Calculated properties

crystal & space group & measured & theory & remark & result \\
\hline
CuP$_{15}$ & P2$_{1}$/m & - & DFT (r2SCAN) & - & ρ$_{calc}$ 2.38 g cm⁻³; E$_{coh}$ per atom 3.44 eV per atom \\
Al$_{9}$Ir$_{3}$Y$_{2}$ & Cmcm & - & DFT (r2SCAN) & - & K$_{0}$ 141 GPa \\
Ni$_{9}$K$_{2}$B$_{6}$ & R-3c & - & DFT (r2SCAN) & - & ρ$_{calc}$ 5.64 g cm⁻³; energy relative to the most stable decomposition products 109 meV/atom; E$_{coh}$ per atom 4.89 eV per atom; DOS at the Fermi level 0.44 per eV per atom \\
hexagonal Laves phase Cr$_{2}$Ta & - & volume = 14.11 Å³/atom (diffraction) & DFT (r2SCAN) & - & mean atomic volume 13.7 A^3/atom \\
Sn$_{2}$In$_{2}$CdSe$_{2}$S$_{6}$ & Imm2 & - & r²SCAN+rVV10 & - & calculated bandgap energy 1.02 eV \\
Al$_{2}$ZnRh & P6$_{3}$/mmc & - & DFT (r2SCAN) & - & magnetic moment 0.00 μB per atom \\
W$_{3}$HfNiO$_{12}$ & R-3 & - & hybrid DFT (HSE06) & the magnetic order is undecided & highest magnetic moment on any atom 1.75 μB; J$_{s}$ 0.07 T; energy change from FM to the most stable non-FM ordering 0.0 meV per magnetic atom \\
SnSr$_{2}$O (010) & Cmcm & - & DFT (r2SCAN) & - & E$_{surf}$ 0.55 J m⁻² \\
Nb5Tl2Te2 & P4/mmm & - & r²SCAN+rVV10 & - & ΔH$_{f}$ -0.19 eV per atom \\
NaCa15Y31GeO64 & R3m & - & hybrid DFT (HSE06) & - & calculated bandgap energy 5.22 eV \\
K$_{2}$GeP$_{2}$ & Ibam & - & r²SCAN+rVV10 & - & mean atomic volume 27.9 A^3/atom \\
Y5W6O26 & P-1 & - & r²SCAN+U & the magnetic order is undecided & highest magnetic moment on any atom 0.65 μB; J$_{s}$ 0.02 T; energy change from FM to the most stable non-FM ordering 0.0 meV per magnetic atom \\